Simulation summary

Calculations on Rb3Mn2Br2Cl5 in I4/mmm, tetragonal with r²SCAN+U+rVV10 yield a mean Bader atomic volume of rubidium of 27.7 Å³, a mean Bader atomic volume of manganese of 11.2 Å³, a mean Bader atomic volume of bromine of 43.8 Å³ and a mean Bader atomic volume of chlorine of 29.0 Å³.
With r²SCAN+rVV10, we obtain for CuP4Se3I in Cmce a ΔH_f of -0.13 eV per atom.
With r2SCAN, we obtain for Cu5AlSi in Cmcm a real permittivity ε′ at 633 nm of -11 and an imaginary part of the dielectric constant at a wavelength of 633 nm of 21.
Calculations on Mg2IrPd intermetallic in P4/mmm, tetragonal with r2SCAN yield a Mg–Ir nearest-neighbor distance of 2.67 Å and a Mg–Pd nearest-neighbor distance of 2.73 Å.
Calculations on EuMgH4 (europium magnesium hydride) in Cmc21, orthorhombic with r2SCAN yield a magnetization M of 1.17 Bohr magnetons per atom.
Calculations on Bi2PdO4 (bismuth palladium oxide) in I4cm, tetragonal with r2SCAN yield an atomic volume of 16.5 Å3/atom. In the lab, Bi2PdO4 (I4cm) shows a volume of 15.69 Å³/atom (diffraction).
With r2SCAN, we obtain for SiO2 in I4/mcm a hole effective mass in the ab plane of 7.3 mₑ and a m*_h,∥c of 1.2 mₑ.
Calculations on cubic double perovskite Ba2GdNbO6 with r2SCAN yield a mean net atomic charge of Ba from Bader analysis of 1.59 e, a mean net atomic charge of Gd from Bader analysis of 2.11 e, a mean net atomic charge of Nb from Bader analysis of 2.87 e and a mean net atomic charge of O from Bader analysis of -1.36 e.